DFT-PBEsol predicts that tetragonal manganese gallium nitride (Mn<sub>3</sub>GaN) (P4/mmm, No. 123) (remark: not the ground state) has a ρ<sub>calc</sub> of 7.886 g/cm3, a mean nearest-neighbor separation of 2.024 angstrom, an a of 3.745 angstrom, a unit-cell edge length c of 3.731 angstrom and an average of the 12 shortest interatomic distances from the Ga site of 2.645 angstrom.
DFT-PBEsol gives CrHfCN (R3m) (remark: not the ground state) a net spin moment of 0.56 μB/atom.
PBE+U predicts that LuV4Co3O12 (C2/m) has a net spin moment of 0.10 μB/atom.
DFT-PBE gives HfWO4 (P21/c) (+1% uniaxial strain along [010]) a mean density of states in a window of roughly ±0.4 eV centred on E<sub>F</sub> of 0.561 states/eV per atom, an E<sub>strained</sub> − E<sub>unstrained</sub> of 0.379 meV per atom and a tension-positive uniaxial stress of 1.187 GPa.
DFT-PBEsol gives monoclinic YInN<sub>2</sub> (C2/m, No. 12) (-1% [100] uniaxial strain) an atomic volume of 13.4 Å3/atom.
DFT-PBE gives CuSbS2 (R3m) a ρ<sub>calc</sub> of 4.571 g/cm3, a mean nearest-neighbor separation of 2.388 angstrom, an a of 3.829 angstrom, a unit-cell edge length c of 21.41 angstrom and an average distance from the S site to its first coordination shell of 2.275 angstrom. In the lab, CuSbS2 (chalcostibite, Pnma) shows a density of 4.95 g/cm³.
DFT-PBEsol gives trigonal Au<sub>2</sub>CoIn (P3m1, No. 156) (cell parameters taken from Au<sub>2</sub>AgIn) a mean nearest-neighbor separation of 2.788 angstrom and an average of the 12 shortest interatomic distances from the Co site of 2.868 angstrom.
DFT-PBEsol gives tetragonal Mn<sub>2</sub>CuAuIn<sub>8</sub> (P422, No. 89) (+2% [110] uniaxial strain) a net spin moment of 0.02 μB/atom.
DFT-PBE gives a 2D sheet of tungsten sulfoselenide (WSeS) a calculated E<sub>g</sub> of 1.70 eV.
rigid-ion Morse (force field) predicts that cubic perovskite BZO has a bulk modulus of 181 GPa.
PET-OMAD-S (machine-learned potential) predicts that MgZnSe2 (P4/mmm) (+4.5% shear strain between [110] and [001]) has an E<sub>strained</sub> − E<sub>unstrained</sub> of 4.401 meV per atom and a shear component of the stress tensor of 1.624 GPa.
DFT-PBE gives monoclinic SrHfC<sub>4</sub> (C2/m, No. 12) a Fermi-level density of states of 0.253 states/eV per atom, a G<sub>H</sub> of 47.76 GPa and an E<sub>VRH</sub> of 124.2 GPa.
DFT-r2SCAN gives tetragonal tin monophosphide (remark: doubtful: it includes the strain energy of another functional's geometry) a relative energy E<sub>rel</sub> (reference: P-3m1 structure) of -20.37 meV per atom.
DFT-PBEsol predicts that rhombohedral scandium aluminate (ScAlO<sub>3</sub>) (R3c, No. 161) (ε<sub>biax</sub> = +3% in the (0001) plane, all other strains zero) (remark: without LO-TO splitting) has a highest-frequency Γ mode without LO–TO splitting of 639 cm⁻¹.
PW91 gives fluorite-type cobalt disilicide (Fm-3m, No. 225) ((001) plane strained biaxially by +2.4%) a calculated E<sub>g</sub> of 0.00 eV.
BLYP predicts that a 2D sheet of SnBiSbTe<sub>4</sub> has an average electron effective mass of 0.11 m_0.
DFT-PBEsol gives orthorhombic TaNbMo<sub>2</sub>Ni<sub>12</sub> (Pmm2, No. 25) ((001) plane strained biaxially by -0.75%) a mean density of states in a window of roughly ±0.4 eV centred on E<sub>F</sub> of 0.674 states/eV per atom.
rVV10 predicts that hexagonal bismuth telluride bromide (BiTeBr) (P6<sub>3</sub>mc, No. 186) has a calculated E<sub>g</sub>^dir of 0.942 eV. Experimentally, BiTeBr (P3m1) has a smallest direct gap of 0.59 eV (absorption edge).
DFT-PBE predicts that rhombohedral Sn<sub>3</sub>Si<sub>2</sub>Ge<sub>5</sub> (R3m, No. 160) (-0.8% [0001] uniaxial strain) has an atomic volume of 26.6 Å3/atom.
DFT-PBEsol gives Ca2VN3 (C2/c) (at 6 GPa) a maximum distance from N to its first-shell neighbors of 1.846 angstrom and a relative volume variation of -5.101 %.
DFT-r2SCAN predicts that ThZr2O6 (P-31m) (remark: doubtful) has a directional harmonic mean hole mass ⟨1/m<sub>h</sub>*⟩⁻¹ of 1.406 m_0.
DFT-PBE predicts that trigonal dichromium carbide (Cr<sub>2</sub>C) (P-31m, No. 162) has a calculated E<sub>g</sub> of 0.00 eV.
DFT-PBE predicts that cubic perovskite KMgF3 (Pm-3m) (+0.5% biaxial strain in the (110) plane) has a lowest ω<sub>opt</sub>(Γ) (< 0 if imaginary) of 138.7 cm⁻¹, a mean electronic dielectric constant ε<sub>∞</sub> of 2.047 and a mean long-wavelength refractive index of 1.431. Experimentally, unstrained KMgF3 (Pm-3m) has an electronic permittivity of 1.85 (single crystal, infrared reflectivity at room temperature) and a refractive index of 1.404 (at 632.8 nm).
DFT-r2SCAN gives cubic tungsten trisulphide (WS<sub>3</sub>) (Pm-3m, No. 221) (remark: doubtful) a lowest ω<sub>opt</sub>(Γ) (< 0 if imaginary) of -63.62 cm⁻¹.